| Compound | Symmetry | Method | Volume per atom [Å3/atom] | observed |
|---|---|---|---|---|
| GaNi₃CaLi | P6₃mc | DFT (PBE) | 14.8 | - |
| MoVInO₇ | R3m | r2SCAN meta-GGA | 21.1 | - |
| MnSe | P4̄3m | r2SCAN meta-GGA | 28.1 | MnSe (P63mc): volume = 24.70 Å³/atom (diffraction) |
| VMnMgTe₃ | R3m | r²SCAN+rVV10 | 26.6 | - |
| CoF₃ | C2 | r²SCAN+U | 13.5 | CoF3 (R-3c): volume = 12.09 Å³/atom (diffraction) |
| BiLaK₂Te₄ | R3̄m | HSE06+D3 | 35.4 | - |
| PtPd₆Rh | Fm3̄m | DFT (PBE) | 15.2 | - |
| BeGeF₄ | P2₁ | r²SCAN+rVV10 | 13.8 | - |
| Ti₃Te₂S₂Cl₄ | P2/m | HSEsol | 25.0 | - |
| CaSO4 | I41/a | DFT (PBE) | 11.9 | CaSO4 (Cmcm): volume = 12.73 Å³/atom (diffraction) |
| Dy₄Te₃S₄ | C2/m | r2SCAN meta-GGA | 27.7 | - |
| TaRbF₆ | Fm3̄m | r2SCAN meta-GGA | 26.3 | - |